DFT results

ordered PtS$_{0.5}$SeTe$_{0.5}$ (Pm, #6), antimony-for-tellurium substitution (site 2 of 2), 1 in every 4 substituted by DFT (r2SCAN) → density of states within about 0.4 eV of the Fermi energy 0.206 states/eV per atom
MgTiAu$_4$(110) slab (P4/mmm, #123), 4.8 Å thick film by DFT (PBEsol) → WF 4.60 eV
ZnAl$_2$SnO$_6$ (R3, #146), germanium-for-tin substitution, 1 in every 4 substituted by DFT (PBEsol) → theoretical largest spacing between adjacent energy levels near the Fermi level 2.794 eV, theoretical occupied-unoccupied gap 2.794 eV
MgHg2ZnSe4 (I-42m) by AM05 → theoretical bandgap energy 0.45 eV
K$_2$CuO$_2$(100) slab (I4/mmm, #139), 7.7 Å thick film by hybrid DFT (HSE06) (remark: doubtful) → theoretical bandgap energy 0.27 eV
CaIrO$_4$(010) slab (P2$_1$/c, #14), 7.7 Å thick film by DFT (PBEsol) (remark: doubtful) → WF 5.22 eV
Fr$_4$TiSe$_4$ (I$\bar{4}$2m, #121) by DFT (r2SCAN) → lattice constant a 7.375 Å, lattice constant c 14.55 Å
RbBe$_4$As$_3$ (P4/mmm, #123), neutral beryllium-on-arsenic antisite (8-fold site), simulation box of 64 atoms by DFT (r2SCAN) → average displacement of first-nearest-neighbor atoms away from the defect site -0.220 Å, maximum host-atom displacement Δr$_{max}$ 0.220 Å
indium(I) selenide (P6$_3$/mmc, #194), cadmium-for-indium substitution, 1 in every 16 substituted by DFT (PBEsol) → substitution energy -0.04 eV
rock-salt zirconium mononitride, ruthenium-for-zirconium substitution, 12.5% Ru doping by DFT (r2SCAN) → lattice constant a 4.600 Å, average of the 6 shortest interatomic distances from the doping site 2.394 Å, volumetric strain based on volume per atom 0.882 %
Zn2SnSiP4 (I-4), Ge substituting for Si, 1 in 5 by r2SCAN-L → theoretical largest spacing between adjacent energy levels near the Fermi level 1.460 eV, theoretical occupied-unoccupied gap 1.460 eV
Pd$_2$NiAu$_3$Sn$_6$(110) slab (C2/m, #12), 4.0 Å thick film by DFT (r2SCAN) → ⟨d$_{NN}$⟩ 2.646 Å, film thickness t from the outermost nuclear positions 3.480 Å, minimum interatomic distance 2.570 Å
Zr$_3$Ir$_2$AuAl$_3$ (P$\bar{6}$2m, #189) by vdW-DF-cx (remark: doubtful: it includes the strain energy of another functional's geometry) → ΔH$_f$ -0.82 eV per atom
ScTiCu$_4$Al$_2$ (P4/mmm, #123) by r2SCAN+SOC → density of states within about 0.4 eV of the Fermi energy 0.299 states/eV per atom
TiIrZn$_2$ (F$\bar{4}$3m, #216), niobium-for-titanium substitution, 1 in every 8 substituted by DFT (PBEsol) → substitution energy 0.59 eV
Ti$_3$Cu$_4$Al (Pmm2, #25), nickel-for-copper substitution (site 3 of 3), 1 in every 16 substituted by r2SCAN+rVV10 → density of states within about 0.4 eV of the Fermi energy 0.652 states/eV per atom
chalcopyrite silver gallium diselenide (I$\bar{4}$2d, #122), tantalum-for-silver substitution, 1 in every 10 substituted by hybrid DFT (HSE06) → theoretical largest spacing between adjacent energy levels near the Fermi level 1.261 eV [measured: undoped AgGaSe2 (I-42d): band gap = 1.7 eV (optical absorption edge)]
Pd$_2$InO$_4$ (C2/c, #15), gallium-for-indium substitution, 1 in every 4 substituted by PBEsol+DMFT → largest long-lived d-shell local moment in the paramagnetic state 0.069 μ_B, largest instantaneous d-shell magnetic moment 1.039 μ_B
Sc$_3$Rh(010) slab (Pnma, #62), 4.2 Å thick film by vdW-DF2 → WF 2.13 eV
Ag3Al (P-6m2), (11-20) surface, 5.8 Å film by hybrid DFT (HSE06) (remark: doubtful) → density of states within about 0.2 eV of the Fermi energy 0.271 states/eV per atom
TaB2 (P-3m1), Re substituting for Ta, 1 in 18 by DFT (r2SCAN) → lattice constant a 3.082 Å, lattice constant c 3.317 Å, average of the 12 shortest interatomic distances from the doping site 2.425 Å, volumetric strain based on volume per atom -0.258 %
YbIn$_3$, (111)-oriented film, around 8 angstroms thick, outermost indium swapped out for tin by WC → theoretical bandgap energy 0.00 eV
ScBi$_2$SbSe$_6$ (Cm, #8) by DFT (r2SCAN) → hole conductivity effective mass (directional harmonic mean) 0.655 m_0
Sc$_6$ZnTe$_2$(10$\bar{1}$0) slab (P$\bar{6}$2m, #189), 13.3 Å thick film by DFT (r2SCAN) → ⟨d$_{NN}$⟩ 2.866 Å, film thickness t from the outermost nuclear positions 11.39 Å, minimum interatomic distance 2.712 Å
La$_2$Mn$_2$O$_3$Se$_2$(100) slab (I4/mmm, #139), 6.0 Å thick film by DFT (PBEsol) (remark: not the ground state) → density of states within about 0.2 eV of the Fermi energy 0.289 states/eV per atom, spin polarisation near the Fermi level -25.58 %, max. atomic spin moment m$_s$ 3.868 μ_B
tetragonal perovskite lead titanium oxide, cadmium-for-titanium substitution, 1 in every 8 substituted by SCAN+rVV10 (remark: doubtful: it includes the strain energy of another functional's geometry) → substitution energy 9.54 eV
Ca$_6$Sn$_2$NF (I4/mmm, #139), arsenic-for-tin substitution, 1 in every 6 substituted by ωB97X → theoretical occupied-unoccupied gap 0.000 eV
ZrTaAg(100) slab (P4/nmm, #129), 8.5 Å thick film by hybrid DFT (HSE06) → WF 3.62 eV
PdSe2 (Pa-3), (010) surface, 6.0 Å film by hybrid DFT (HSE06) (remark: doubtful: it includes the strain energy of another functional's geometry) → surface energy -0.11 J m⁻²
Ca$_6$FeN$_5$ (P6$_3$/mcm, #193) by DFT (PBEsol) → density of states within about 0.4 eV of the Fermi energy 0.287 states/eV per atom, spin polarisation near the Fermi level 36.91 %, max. atomic spin moment m$_s$ 1.959 μ_B
silver permanganate(010) slab (P2$_1$/c, #14), 8.3 Å thick film by HSE12s → theoretical bandgap energy 1.72 eV
Ba$_2$CuAuAs$_2$ (C2/m, #12) by GAM (remark: doubtful: it includes the strain energy of another functional's geometry) → energy relative to the composition-weighted average of BaCuAs and BaAuAs in their P63/mmc forms 3.124 meV atom⁻¹